How well do first-principles methods describe Au2O(SeO3)2 (Pba2)?

Volume: calculated: r²SCAN+rVV10 14.26 Å³/atom; r²SCAN+D4 14.51 Å³/atom; DFT-r2SCAN 14.54 Å³/atom; rev-vdW-DF2 14.75 Å³/atom; HSE06+D3 14.37 Å³/atom | lab: 14.18 Å³/atom (diffraction)